Cd5MgS2Te4 (P3m1)
functional: HSE06
theoretical band gap: 1.07 eV

In5P3SO2 (Pmm2)
functional: r2SCAN
remark: doubtful: the gap is so narrow that the bands may be crossed or inverted
theoretical band gap: 0.07 eV

K2CsSbO4 (I-42m), under 5 GPa
functional: DD-RSH-CAM
theoretical band gap: 7.22 eV

Al3PAsSb (P3m1)
functional: HSE06
theoretical band gap: 0.88 eV

NaAg2AlCl6 (sodium silver aluminum chloride) (R3)
functional: RS-DDH
theoretical band gap: 5.55 eV

LiBeAs (lithium beryllium arsenide) (P4/nmm), ε_biax = -1.5% in the (100) plane
functional: GW (G₀W₀@PBE)
theoretical band gap: 1.52 eV

Ta3AlC2 (P63/mmc), at 8 GPa
functional: r2SCAN
theoretical band gap: 0.00 eV

BiTeBr (P21/m)
functional: revTPSS
theoretical band gap: 1.29 eV
experiment: BiTeBr (P3m1): band gap = 0.54 eV

Cs2Ag2ZrS3Se (P1)
functional: r2SCAN
theoretical band gap: 2.48 eV

AlSiCN (P3m1), under 2 GPa
functional: DD-PBE0
theoretical band gap: 4.59 eV

Sn5Ge4Pb3 (Cm)
functional: N12
theoretical band gap: 0.00 eV

Ga3NAs2 (P3m1), under 1.5 GPa
functional: rev-vdW-DF2
theoretical band gap: 0.00 eV

Mg2CdZnO4 (magnesium cadmium zinc oxide) (P-4m2)
functional: sX-LDA
theoretical band gap: 2.78 eV

Mg2HgZnTe4 (magnesium mercury zinc telluride) (Pmm2), fixed Cd2HgZnTe4 cell
functional: HSE06
theoretical band gap: 1.72 eV

LiCuSc2Se4 (I-42m), +5.4% shear strain between [100] and [001]
functional: r2SCAN
theoretical band gap: 1.74 eV

Li2AlGaI8 (C2), +1.5% uniaxial strain along [001]
functional: HSE06
theoretical band gap: 3.82 eV

Lu6In2O (lutetium indium oxide) (Fm-3m)
functional: r2SCAN
theoretical band gap: 0.00 eV

W-Co-Al compound WCo2Al3 (P4/mmm)
functional: LDA
theoretical band gap: 0.00 eV

Sn2S3Te (P-3m1), ε_biax = +0.5% in the (0001) plane
functional: HSE06+D3(BJ)
theoretical band gap: 1.08 eV

anatase-type ZrO2, under 12 GPa
functional: DD-RSH-CAM
theoretical band gap: 7.02 eV
experiment: ZrO2 (P21/c) at ambient pressure: band gap = 5.5 eV

Rb2CaThS4 (rubidium calcium thorium sulfide) (P2/m)
functional: r2SCAN
theoretical band gap: 2.72 eV

Hf-Zr-Ir-Pt compound HfZr2Ir6Pt3 (C2/m)
functional: HSE06
theoretical band gap: 0.00 eV

wurtzite InP, ε_biax = -0.8% in the (11-20) plane
functional: DSH
theoretical band gap: 1.48 eV
experiment: InP (P63mc): band gap = 1.42 eV (nanostructure, 300 K, photoluminescence)

SnGe3Se3Te (Pm), ε_biax = -1.6% in the (001) plane
functional: LC-ωPBE
theoretical band gap: 4.14 eV